## PbLuAuSe3 (Cmcm)
HSE results
calculated E_g: 1.38 eV

## K2GeTeO6 (R3)
r2SCANh results
calculated E_g: 4.72 eV

## LaBi₂O₄Cl (P4/mmm)
HSE results
calculated E_g: 2.20 eV
lab value: LaBi2O4Cl (P21/c): band gap 2.79 eV (powder, optical absorption edge)

## Fe3Br2Cl6 (P1)
r²SCAN results
calculated E_g: 0.31 eV

## cubic perovskite BaSiO3 (Pm-3m)
PBE0 results
calculated E_g: 4.05 eV

## KSnBi (P63mc)
r²SCAN results
calculated E_g: 0.13 eV

## SrNH (strontium imide) (Pnma)
HSE results
calculated E_g: 3.04 eV

## Sr₂LaCl₇ (P2₁/m)
r2SCAN+rVV10 results
calculated E_g: 4.80 eV

## HoO(OH) (holmium oxyhydroxide) (R3m)
HSE results
remark: 4f levels left out
calculated E_g: 6.27 eV

## LiAg₂I₃ (Cmme)
HSE results
calculated E_g: 3.00 eV

## Be₂GaPTe₂ (Imm2), no spin
r²SCAN results
calculated E_g: 1.74 eV

## ZnTe (zinc telluride)
an optimally tuned hybrid with spin-orbit coupling results
calculated E_g: 2.25 eV
lab value: band gap 2.25 eV (sphalerite, at Γ)

## KAgC₂O₅ (P2₁)
r2SCANh results
calculated E_g: 4.43 eV

## CaMg₂Ni₇B₂ (R3̄m)
r²SCAN results
calculated E_g: 0.00 eV

## Tl₂FeCl₅ (P4/mmm)
r2SCAN+U+rVV10 results
calculated E_g: 2.05 eV

## Ca3Be2Si2B12 (I4/mmm)
r²SCAN results
calculated E_g: 0.00 eV

## Sr₂Cu₃O₄Cl₂ (I4/mmm)
HSE results
calculated E_g: 2.46 eV

## Ca₂TiGeO₆ (R3̄)
DD-r2SCANH with spin-orbit coupling results
calculated E_g: 5.66 eV

## SrAlO(BO₃) (P6̄)
HSE results
calculated E_g: 5.84 eV

## Ba₂AlSbO₆ (Fm3̄m)
HSE results
calculated E_g: 3.27 eV

## CsRb2Au3As2 (R-3m)
HSE results
calculated E_g: 1.68 eV

## K₂NiCoF₆ (P4/mmm)
r2SCAN+U results
calculated E_g: 3.91 eV

## KLiCd₃S₄ (R3m)
DD-RSH-CAM with spin-orbit coupling results
calculated E_g: 3.21 eV

## Y₂O₃ (yttrium oxide) (Pbcn)
HSE results
calculated E_g: 5.96 eV
lab value: Y2O3 (cubic, Ia-3): band gap 5.6 eV

## NaPt₃SbTe₅ (Cm)
r²SCAN results
calculated E_g: 0.27 eV

## Ag4P2O7 (C2)
r²SCAN results
calculated E_g: 1.19 eV

## Cs₂LiYBi₂ (Pmc2₁)
HSE results
calculated E_g: 1.44 eV

## CsBe₄SbAs₂ (P4/mmm)
HSE results
calculated E_g: 0.54 eV

## Nb4AuCd (Cmmm)
r²SCAN results
calculated E_g: 0.00 eV

## Sr2SnTe3 (Pmn21)
HSE results
calculated E_g: 1.17 eV

## HfZrO2S2 (P4mm)
GW (G₀W₀@r2SCAN) results
calculated E_g: 2.01 eV

## NaSnF3 (R-3)
HSE results
calculated E_g: 4.08 eV